Formula; Space group; Case; Functional; Remark; Result; expt.
MnFe2PdNi12; R-3m; -; PET-OMat-S (machine-learned potential); -; mean atomic volume 11.3 A^3/atom; -
AgNi; R3̄m; -; LDA; -; mean atomic volume 13.1 A^3/atom; -
PbGePAs; R3m; under 2 GPa pressure; PBE+D3(BJ); -; volumetric strain -6.102 %; -
ordered MoS₀.₇₅SeTe₀.₂₅; P3m1; -; rev-vdW-DF2; -; E_form -0.74 eV per atom; -
CuCo2MnGe2; P-3m1; -; PET-OMat-S (machine-learned potential); without LO-TO splitting; top zone-centre optical mode 275 cm⁻¹; -
6H-ZnS; P63mc; started as P63mc (form 1); MACE-MPA-0 (machine-learned potential); -; mean atomic volume 20.2 A^3/atom; ZnS (10-layer polytype, P63mc): volume 19.76 Å³/atom (diffraction)
TiSi; Cmmm; +4.5% biaxial strain in the (001) plane, other dimensions held; PBE; -; min. optical phonon freq. at Γ (imag. as negative) 86.31 cm⁻¹; -
B₂NP; P6̄m2; -; optB88-vdW; -; bulk modulus K 90 GPa; -
AgYF2I2; R3m; -; SevenNet-l3i5+D3(BJ) (machine-learned potential); -; mean atomic volume 25.6 A^3/atom; -
corundum-type Ga₂O₃; -; biaxial ε_∥ = +1.2%, (0001) plane; vdW-DF; -; calculated bandgap energy 2.75 eV; unstrained Ga2O3 (α, corundum, R-3c): band gap 5.1 eV
CrCaO₄; I4₁/amd; biaxial ε_∥ = +0.75%, (001) plane; revPBE; -; "strain energy E_s 0.464 meV atom⁻¹; avg. in-plane stress (+ = tension) 0.663 GPa"; -
Ge5Si7; P3m1; -1% biaxial strain in the (10-10) plane; PET-OMat-S (machine-learned potential); -; mean atomic volume 21.4 A^3/atom; -
CeO2; P42/mnm; -; PBE; without LO-TO splitting; top zone-centre optical mode 617 cm⁻¹; CeO2 (fluorite, Fm-3m): highest zone-centre phonon 465 cm⁻¹
BiI₃; P3̄; -; HSE06@PBE; -; calculated minimum vertical band gap 3.137 eV; BiI3 (R-3): smallest direct gap 1.96 eV (single crystal, spectroscopic ellipsometry)
ordered In₀.₇₅Ga₀.₂₅Se₀.₅S₀.₅; R3m; biaxial ε_∥ = -1.5%, (0001) plane; PBEsol+D3(BJ); -; calculated bandgap energy 0.77 eV; -
AlSc₂YN₄; P1; P1 site ordering, fraction of unlike pairs = 58%; PBE; -; hole eff. mass (directional harmonic avg.) 0.591 m0; -
ordered SnS₀.₅Se₀.₅; Pmm2; uniaxially strained by -1.5% along [001]; PBE; -; "d_max from Sn to its first coordination shell 3.207 Å; avg. transverse strain ε_T 0.371 %"; -
In₃Sc₂Y₃N₈; Cm; -; LDA; -; calculated minimum vertical band gap 1.091 eV; -
ordered WS₁.₅Te₀.₅; P3m1; -; LDA; -; calculated minimum vertical band gap 1.093 eV; -
Ge₂Sb₂S₅; Cm; uniaxially strained by +1.6% along [001]; r2SCAN; doubtful: the cells may differ in a second way, such as a distortion that only some of them made, so their differences needn't come from the stated change; "strain energy E_s -0.119 meV atom⁻¹; axial stress under uniaxial loading (tensile positive) -0.723 GPa"; -
ordered Hf₀.₄Zr₀.₆O₂; R3̄m; under 4 GPa pressure; LDA; -; mean atomic volume 10.4 A^3/atom; -
Mo₂WNbS₈; P6̄m2; -; PBE+D3(BJ); -; "D_calc 5.706 g/cm³; ⟨d_NN⟩ 2.417 Å; lattice constant a 3.186 Å; unit-cell edge length c 24.00 Å; average of the 6 shortest interatomic distances from the Nb site 2.441 Å"; -
ordered Sn₀.₅Ge₁.₅SiN₄; Pm; -; PBEsol; -; electron effective mass 0.31 m0; -
FeNi; R3̄m; biaxial ε_∥ = +1.5%, (0001) plane; SevenNet-0 (machine-learned potential); -; mean atomic volume 11.5 A^3/atom; unstrained FeNi (P4/mmm): volume 11.49 Å³/atom (diffraction)